r2SCAN+rVV10 run on orthorhombic MoO2Cl2 (dichlorodioxomolybdenum(VI)) (Pmm2) finished: formation energy = -1.62 eV/atom [observed: MoO2Cl2 (phase not stated): formation enthalpy -171.4 kcal/mol (298 K)]
r2SCAN meta-GGA run on tetragonal Sc4Pd3Zn (P4/mmm) finished: formation energy = -0.79 eV/atom
r2SCAN meta-GGA run on orthorhombic Gd2TiO5 finished: formation energy = -3.66 eV/atom
r2SCAN meta-GGA run on Ti2GaC0.5N0.5 (P63/mmc), substitutionally disordered alloy finished: formation energy = -1.10 eV/atom
r2SCAN+U run on BixSc1−xFeO3 (x = 0.5) (R3c), substitutionally disordered alloy finished: formation energy = -2.12 eV/atom
r2SCAN meta-GGA run on tetragonal ordered BeGe0.5Si0.5As2 (I-4) finished: formation energy = -0.27 eV/atom
r2SCAN meta-GGA run on LaY0.625In0.375O3 (Pnma), random alloy finished: formation energy = -3.40 eV/atom
r2SCAN meta-GGA run on VxTi1−xN (x = 0.25) (Fm-3m), substitutionally disordered alloy finished: formation energy = -1.77 eV/atom
r2SCAN+rVV10 run on rhombohedral PbY2I2 (R-3m) finished: formation energy = -1.26 eV/atom
r2SCAN meta-GGA run on rock-salt ScN (Fm-3m) finished: formation energy = -2.18 eV/atom [observed: formation enthalpy -75 kcal/mol, or -1.63 eV/atom (298 K)]
r2SCAN+rVV10 run on Ta3SIBr6 (P3m1) finished: formation energy = -1.03 eV/atom
r2SCAN+rVV10 run on Nb2CBi2 (R-3m) finished: formation energy = -0.34 eV/atom
r2SCAN+rVV10 run on triclinic PbHI3 (P-1) finished: formation energy = -0.40 eV/atom
r2SCAN+rVV10 run on C4H10N4Na2O7 (P-1) finished: formation energy = -0.56 eV/atom
r2SCAN meta-GGA run on Co2Mn0.25Hf0.75Sn (Fm-3m), substitutionally disordered alloy finished: formation energy = -0.31 eV/atom
r2SCAN meta-GGA run on PbFCl-type PrOCl (P4/nmm) finished: formation energy = -3.36 eV/atom [observed: formation enthalpy -1014 kJ/mol (powder, average of published experimental values)]